crystal  symmetry  system  observed  theory  remark  result
Hf3Si3C4Ge2  P3m1  -  -  rev-vdW-DF2  -  DOS near E_F (about ±0.4 eV) 0.284 states/eV per atom
orthorhombic NiCoIrMo  Pmmm  on the lattice of NbIrCoNi  -  DFT (LDA)  -  DOS near E_F (about ±0.2 eV) 1.110 states/eV per atom; ⟨v_F⟩ 2.364 10⁵ m/s; maximum local spin moment 0.000 μ_B
Ruddlesden-Popper Sr2SnO4  I4/mmm  +2.4% biaxial strain in the (100) plane, other dimensions held  unstrained Sr2SnO4 (Cmce): optical gap 4.6 eV (roughly, at an unstated temperature, by optical absorption)  HSE06@PBE  -  calculated bandgap energy 4.1 eV
trigonal FeLiS2  P-3m1  +1.8% shear strain between [0001] and [1-100]  -  DFT (LDA)  -  DOS near E_F (about ±0.2 eV) 0.888 states/eV per atom; ⟨v_F⟩ 1.420 10⁵ m/s; spin polarization near the Fermi level -77.84 %; maximum local spin moment 0.853 μ_B; energy difference ΔE with respect to the unstrained lattice 0.659 meV/atom; τ 0.872 GPa
hexagonal-diamond Ge  P63/mmc  -  Ge (Fd-3m): volume 22.63 Å³/atom (diffraction)  Tersoff (force field)  -  average volume per atom 23 Å3/atom
Bi2Ga2As3Br3  -  sheet  -  HSE06@PBE  doubtful  electron affinity 4.6 eV
trigonal LuLaO3  P3m1  -  -  rSCAN  doubtful  conduction-band effective mass 1.23 mₑ
8H-SiC  P63mc  +1.5% uniaxial strain along [11-20], other dimensions held  -  DFT-PBE  -  energy difference ΔE with respect to the unstrained lattice 3.457 meV/atom; σ_uniaxial (tensile > 0) 6.937 GPa